Computed values

mBEEF predicts that SnPtS$_2$Te$_2$ [P3m1, trigonal] (biaxial ε$_∥$ = +2%, (0001) plane) has a density of electronic states g(E) within roughly 0.2 eV on either side of the Fermi level of 0.292 states/eV per atom.

optPBE-vdW predicts that TaNbWMo [I4/mmm, tetragonal] (biaxial ε$_∥$ = -1.5%, (001) plane) has a density of electronic states g(E) within roughly 0.2 eV on either side of the Fermi level of 0.618 states/eV per atom, a strain-induced change in total energy of 10.12 meV atom⁻¹ and a mean in-plane stress (negative in compression) of -6.137 GPa.

HSEsol gives Hf$_2$Mo$_3$Pt [R$\bar{3}$m, rhombohedral] a density of electronic states g(E) within roughly 0.2 eV on either side of the Fermi level of 0.676 states/eV per atom.

DFT (PBEsol) gives Mg$_6$CuAg [I4/mmm, tetragonal] a density of electronic states g(E) within roughly 0.2 eV on either side of the Fermi level of 0.324 states/eV per atom.

SOGGA gives Mg2ScSn [P4/mmm] a density of electronic states g(E) within roughly 0.2 eV on either side of the Fermi level of 0.371 states/eV per atom, a ⟨v$_F$⟩ of 6.469 10⁵ m/s, a Hill shear modulus of 46.23 GPa, a Young's modulus (Voigt–Reuss–Hill average) of 111.0 GPa, a stiffness matrix element C11 of 111.5 GPa and a stiffness matrix element C12 of 52.18 GPa.

r2SCAN meta-GGA gives LaRhAs [I4$_1$md, tetragonal] (biaxial ε$_∥$ = -2.25%, (001) plane) a density of electronic states g(E) within roughly 0.2 eV on either side of the Fermi level of 0.483 states/eV per atom, a strain-induced change in total energy of 7.591 meV atom⁻¹ and a mean in-plane stress (negative in compression) of -2.450 GPa.

SG4 gives AuAlS$_2$ [I4/mcm, tetragonal] a density of electronic states g(E) within roughly 0.2 eV on either side of the Fermi level of 0.183 states/eV per atom.

GAM predicts that SrCa$_4$Mg [P4/mmm, tetragonal] has a density of electronic states g(E) within roughly 0.2 eV on either side of the Fermi level of 1.119 states/eV per atom.

HSE06 hybrid DFT predicts that MoSiC$_2$ [P3m1, trigonal] has a density of electronic states g(E) within roughly 0.2 eV on either side of the Fermi level of 0.287 states/eV per atom.

r2SCAN meta-GGA gives Y$_2$CoPtC [P4/mmm, tetragonal] a density of electronic states g(E) within roughly 0.2 eV on either side of the Fermi level of 0.430 states/eV per atom, a direction-averaged ω$_p$ of 5.055 eV, an intraband plasma frequency ω$_p$ (E ∥ ab) of 3.968 eV, a ħω_p,c of 6.720 eV, an orientation-averaged ρλ product of 12.27 10⁻¹⁶ Ω m² and a basal-plane ρλ of 18.77 10⁻¹⁶ Ω m².

r2SCAN meta-GGA predicts that Ag3Pt4Zn [I4/mmm] (on the lattice of Mg3Pt4Zn) has a density of electronic states g(E) within roughly 0.2 eV on either side of the Fermi level of 0.388 states/eV per atom.

MS-B86bl gives CuIrNi2Al4 [Pmm2] (remark: doubtful: the k-mesh, or the interpolation on it, may be too coarse) a density of electronic states g(E) within roughly 0.2 eV on either side of the Fermi level of 0.285 states/eV per atom.

DFT (PBEsol) predicts that Sn$_2$P$_2$TeSe [Imm2, orthorhombic] has a density of electronic states g(E) within roughly 0.2 eV on either side of the Fermi level of 0.414 states/eV per atom.

DFT-LDA predicts that ZrTiAg [I4mm, tetragonal] has a density of electronic states g(E) within roughly 0.2 eV on either side of the Fermi level of 0.771 states/eV per atom and a ⟨v$_F$⟩ of 3.164 10⁵ m/s.

r2SCAN meta-GGA gives Hf$_3$TiC$_2$N$_2$ [P4mm, tetragonal] a density of electronic states g(E) within roughly 0.2 eV on either side of the Fermi level of 0.234 states/eV per atom.

r2SCAN meta-GGA gives Sn$_2$Si$_2$Ge [R3m, rhombohedral] (-0.8% [0001] uniaxial strain) a density of electronic states g(E) within roughly 0.2 eV on either side of the Fermi level of 0.027 states/eV per atom, a strain-induced change in total energy of 0.681 meV atom⁻¹ and a uniaxial stress (tension positive) of -1.044 GPa.

HISS+SOC predicts that NiCuZnAl [P4mm] has a density of electronic states g(E) within roughly 0.2 eV on either side of the Fermi level of 0.238 states/eV per atom and a ⟨v$_F$⟩ of 11.49 10⁵ m/s.

HSE06 hybrid DFT predicts that Nb$_2$Ru [I4/mcm, tetragonal] (fixed Nb$_2$Fe cell) has a density of electronic states g(E) within roughly 0.2 eV on either side of the Fermi level of 0.692 states/eV per atom.

MS2 predicts that alpha-W (+0.75% [110] uniaxial strain) has a density of electronic states g(E) within roughly 0.2 eV on either side of the Fermi level of 0.449 states/eV per atom, a ⟨v$_F$⟩ of 8.141 10⁵ m/s, a direction-averaged ω$_p$ of 7.537 eV and an orientation-averaged ρλ product of 8.456 10⁻¹⁶ Ω m². As measured, W (Im-3m) has a product of resistivity and mean free path of 10.1 10⁻¹⁶ Ω m² (film, by Fuchs' model, Fuchs-Sondheimer fit of resistivity against thickness). As measured, unstrained W (Im-3m) has a plasma energy of 6.2 eV (295 K, Drude fit).

DFT (PBEsol) gives Mg$_4$Al [Immm, orthorhombic] a density of electronic states g(E) within roughly 0.2 eV on either side of the Fermi level of 0.402 states/eV per atom, a Hill shear modulus of 24.72 GPa, a Young's modulus (Voigt–Reuss–Hill average) of 62.45 GPa, a Poisson's ratio (Voigt–Reuss–Hill average) of 0.263, a polycrystalline P-wave velocity of 6.273 km/s and a transverse sound velocity v$_t$ of the polycrystalline aggregate of 3.555 km/s.

optB88-vdW predicts that RuSn$_2$ [I4/mcm, tetragonal] (biaxial ε$_∥$ = -1.6%, (100) plane) has a density of electronic states g(E) within roughly 0.2 eV on either side of the Fermi level of 0.671 states/eV per atom.

r2SCAN+rVV10 gives Hf$_3$Ru$_2$Ni [P4/mmm, tetragonal] a density of electronic states g(E) within roughly 0.2 eV on either side of the Fermi level of 0.647 states/eV per atom.

r2SCAN+D3(BJ) predicts that Ru$_2$Ga$_3$ [I4/mmm, tetragonal] (fixed Ru$_2$Al$_3$ cell) has a density of electronic states g(E) within roughly 0.2 eV on either side of the Fermi level of 0.370 states/eV per atom.

DFT (PBEsol) gives W2Pt [I4/mcm] a density of electronic states g(E) within roughly 0.2 eV on either side of the Fermi level of 0.643 states/eV per atom, a Hill shear modulus of 83.10 GPa, a Young's modulus (Voigt–Reuss–Hill average) of 228.4 GPa, a stiffness matrix element C11 of 430.0 GPa, a stiffness matrix element C12 of 297.2 GPa and a stiffness matrix element C13 of 167.7 GPa.

DFT-LDA predicts that LaZrNi2Ge2 [P-3m1] has a density of electronic states g(E) within roughly 0.2 eV on either side of the Fermi level of 0.612 states/eV per atom.

r2SCAN meta-GGA gives La$_4$PtIn$_3$ [Pmm2, orthorhombic] (fixed La$_4$NiIn$_3$ cell) a density of electronic states g(E) within roughly 0.2 eV on either side of the Fermi level of 0.807 states/eV per atom.

HISS gives Hf$_2$GaSb$_3$ [P$\bar{4}$m2, tetragonal] a density of electronic states g(E) within roughly 0.2 eV on either side of the Fermi level of 0.276 states/eV per atom.

HSE06 hybrid DFT predicts that MoCu2 [I4/mmm] (on the lattice of NbCu2) has a density of electronic states g(E) within roughly 0.2 eV on either side of the Fermi level of 0.528 states/eV per atom and a ⟨v$_F$⟩ of 5.573 10⁵ m/s.

r2SCAN+rVV10 gives CrMoCo$_8$ [P4/m, tetragonal] (remark: doubtful) a density of electronic states g(E) within roughly 0.2 eV on either side of the Fermi level of 0.833 states/eV per atom, a spin polarisation near the Fermi level of -64.99 % and a maximum site-projected spin moment of 2.520 μ_B.

HSE06 hybrid DFT predicts that BaMg$_4$Ga$_2$Si [P4/mmm, tetragonal] has a density of electronic states g(E) within roughly 0.2 eV on either side of the Fermi level of 0.292 states/eV per atom, a Hill shear modulus of 35.40 GPa, a Young's modulus (Voigt–Reuss–Hill average) of 84.29 GPa, a stiffness matrix element C11 of 86.28 GPa, a stiffness matrix element C12 of 26.82 GPa and a stiffness matrix element C13 of 22.96 GPa.

SCAN+rVV10 predicts that HfZrS$_2$Te$_2$ [Cm, monoclinic] has a density of electronic states g(E) within roughly 0.2 eV on either side of the Fermi level of 0.087 states/eV per atom.

LDA (VWN) gives MoZrTa2Si2 [Fmm2] a density of electronic states g(E) within roughly 0.2 eV on either side of the Fermi level of 0.642 states/eV per atom.